Calculated properties

Calculations on Sr2IrO4 (P-62m) with DFT (r2SCAN) yield an average volume per atom of 13.6 Å^3/atom. Experiment gives Sr2IrO4 (I41/acd) a volume of 13.89 Å³/atom (diffraction). With r2SCAN+rVV10, we obtain for Sc₃O₂S₂ (R-3m) an average volume per atom of 14.7 Å^3/atom.